Computed values

Ag2 Cd1 S1 Se3 Sn1 (Cm) | hybrid DFT (HSE06) | calculated smallest valence-to-conduction band separation at the same k-point 0.81 eV
SrHfTeO6 (P312) | hybrid DFT (HSE06) | calculated smallest valence-to-conduction band separation at the same k-point 4.75 eV | calculated Eg (with SOC) 4.61 eV
SrGeO3 (P21/c) | hybrid DFT (HSE06) | calculated smallest valence-to-conduction band separation at the same k-point 5.14 eV; vs expt.: SrGeO3 (cubic perovskite, Pm-3m): smallest direct gap 3.5 eV
O6 Sn1 Ti2 (P-31m) | hybrid DFT (HSE06) | calculated smallest valence-to-conduction band separation at the same k-point 3.96 eV | calculated Eg (with SOC) 3.47 eV
Ba1 Ga3 La1 O7 (Cmm2) | hybrid DFT (HSE06) | calculated smallest valence-to-conduction band separation at the same k-point 5.12 eV
Ti2GeO6 (P-31m) | B3LYP | calculated smallest valence-to-conduction band separation at the same k-point 3.81 eV | calculated Eg (with SOC) 3.08 eV | theoretical density 4.92 g/cc | formation energy ΔEcp relative to the most competing phases 194 meV per atom
CuAu-ordered InAlAs2 (P-4m2) | hybrid DFT (HSE06) | calculated smallest valence-to-conduction band separation at the same k-point 1.46 eV
As2 Ca1 Zn2 (P-3m1) | hybrid DFT (HSE06) | calculated smallest valence-to-conduction band separation at the same k-point 1.23 eV | theoretical density 5.04 g/cc | formation energy ΔEcp relative to the most competing phases -99 meV per atom; vs expt.: density 5.06 g/cm³ (CaAl2Si2 type, X-ray density, X-ray diffraction)
Ca1 Te4 Tm2 (P2/m) | hybrid DFT (HSE06) (remark: 4f levels left out) | calculated smallest valence-to-conduction band separation at the same k-point 1.28 eV
ordered ZnSe0.5S0.5 (R3m) | hybrid DFT (HSE06) | calculated smallest valence-to-conduction band separation at the same k-point 2.62 eV
As2 Ba2 Zn1 (Ibam) | hybrid DFT (HSE06) | calculated smallest valence-to-conduction band separation at the same k-point 1.36 eV | calculated Eg (with SOC) 1.14 eV
Al4 Ba1 O8 Pb1 (Imm2) | hybrid DFT (HSE06) | calculated smallest valence-to-conduction band separation at the same k-point 5.72 eV | calculated Eg (with SOC) 5.15 eV | theoretical density 4.89 g/cc | formation energy ΔEcp relative to the most competing phases 13 meV per atom
rhombohedral holmium oxyfluoride | hybrid DFT (HSE06) (remark: 4f levels left out) | calculated smallest valence-to-conduction band separation at the same k-point 6.77 eV | calculated Eg (with SOC) 6.74 eV
α-Ga4GeO8 | hybrid DFT (HSE06) | calculated smallest valence-to-conduction band separation at the same k-point 4.27 eV | calculated Eg (with SOC) 4.25 eV
TlZrF5 (P21/c) | hybrid DFT (HSE06) | calculated smallest valence-to-conduction band separation at the same k-point 5.94 eV | calculated Eg (with SOC) 5.64 eV
Ag2 P2 Si1 (I-42d) | hybrid DFT (HSE06) | calculated smallest valence-to-conduction band separation at the same k-point 0.63 eV
As1 Cr1 S3 (C2/m) | hybrid DFT (HSE06) | calculated smallest valence-to-conduction band separation at the same k-point 1.12 eV
Bi3 O2 S3 (C2/m) | hybrid DFT (HSE06) | calculated smallest valence-to-conduction band separation at the same k-point 0.93 eV
BaCaPb (Pnma) | HSE06+D3 | calculated smallest valence-to-conduction band separation at the same k-point 0.61 eV | theoretical density 5.84 g/cc | formation energy ΔEcp relative to the most competing phases -49 meV per atom
Co1 O5 Ru1 Sr1 (C2/c) | hybrid DFT (HSE06) | calculated smallest valence-to-conduction band separation at the same k-point 1.95 eV
O6 Pd1 Sr1 Te1 (P312) | hybrid DFT (HSE06) | calculated smallest valence-to-conduction band separation at the same k-point 3.49 eV
Co1 O10 P2 V2 (P21/c) | r2SCAN+U | calculated smallest valence-to-conduction band separation at the same k-point 1.80 eV
Sc1 Se3 Y1 (Pnma) | hybrid DFT (HSE06) | calculated smallest valence-to-conduction band separation at the same k-point 2.37 eV
K2Ca4Si8O21 (P-1) | hybrid DFT (HSE06) | calculated smallest valence-to-conduction band separation at the same k-point 6.41 eV
Ca3 Pb1 Se4 (Pmmm) | DFT (r2SCAN) | calculated smallest valence-to-conduction band separation at the same k-point 2.38 eV
Cd2 Hg1 Te3 (Cc) | DFT (r2SCAN) | calculated smallest valence-to-conduction band separation at the same k-point 0.58 eV
Cd1 Cu2 Se4 Si1 (Pc) | hybrid DFT (HSE06) | calculated smallest valence-to-conduction band separation at the same k-point 1.69 eV
Li1 O4 Si1 Y1 (P21/c) | hybrid DFT (HSE06) | calculated smallest valence-to-conduction band separation at the same k-point 6.97 eV | calculated Eg (with SOC) 6.97 eV
zirconium germanate (ZrGeO4) (I41/amd) | hybrid DFT (HSE06) | calculated smallest valence-to-conduction band separation at the same k-point 6.24 eV
LiNbO3-type magnesium metastannate | HSEsol | calculated smallest valence-to-conduction band separation at the same k-point 4.47 eV | theoretical density 5.85 g/cc | formation energy ΔEcp relative to the most competing phases 5 meV per atom
Fe1 O6 Sb1 Sr1 (P312) | hybrid DFT (HSE06) | calculated smallest valence-to-conduction band separation at the same k-point 2.98 eV
SrBi2O6 (P-31m) | HSE06+D3 | calculated smallest valence-to-conduction band separation at the same k-point 3.15 eV | theoretical density 7.22 g/cc | formation energy ΔEcp relative to the most competing phases 45 meV per atom